Compound, Symmetry, System, Method, Remark, Cell volume per atom [A^3/atom], experiment
Pt4In, Imma, -, r2SCAN+rVV10, -, 16, -
NaAuTe, P63/mmc, -, PBEsol, -, 26, volume = 25.54 Å³/atom (diffraction)
γ-N, -, -, rVV10, doubtful: two programs disagree under rVV10, 20, -
MnPtSeS3, Cm, -, rev-vdW-DF2, -, 18, -
CoWS2Se2, P-3m1, -, r2SCAN+rVV10, -, 18, -
stannite Cu2CdSiTe4, -, -, HSE12s, -, 28, -
NbMo, R-3m, -, r2SCAN, -, 17, -
urea (CH4N2O), P-421m, pressure: 2 GPa, CHGNet 0.3.0+D3(BJ) (machine-learned potential), -, 8, "CH4N2O (P-421m) at ambient pressure: volume = 9.11 Å³/atom (293 K, diffraction)"
AgPt7, R-3m, pressure: 5 GPa, PBEsol, -, 15, -
Ta2Cr3C2N3, P3m1, -2.25% (0001) biaxial strain, PBEsol, -, 9, -
Co5CuAl4, P4/mmm, pressure: 10 GPa, r2SCAN, -, 11, -
In3Ga4AlAs8, Pm, -, r2SCAN, -, 25, -
Sr2Cu2O5, Pbam, under uniaxial strain of -2% in the [001] direction, r2SCAN, -, 12, -
MoCo4Al5, P4/mmm, +2.4% biaxial strain in the (001) plane, r2SCAN+SOC, -, 12, -
Ba2HgBi2, Ibam, -, PBEsol, -, 39, -
RuFeIr4, Pmmm, -, LDA, -, 13, -
KLaBr4, P4/mmm, -, LAK, -, 35, -
Sc2Pt3Pd3, Pmmm, -, TM, -, 16, -
HfZr3Sb2P2, P3m1, -1% (10-10) biaxial strain, PBEsol, -, 20, -
PdPt3GeSi3, R3m, -, r2SCAN-L, -, 15, -
Mg2CdZnO4, P3m1, +1.2% biaxial strain in the (0001) plane, PBEsol, -, 13, -
UNi5, F-43m, +3% biaxial strain in the (001) plane, GAM, -, 14, -
rhombohedral graphite (C), R-3m, +2% uniaxial strain along [0001], r2SCAN+rVV10, -, 9, unstrained C (R-3m): volume = 8.74 Å³/atom (diffraction)
Cu3AsS4, P-43m, -, MACE-MPA-0 (machine-learned potential), -, 19, Cu3AsS4 (Pmn21): volume = 18.37 Å³/atom (diffraction)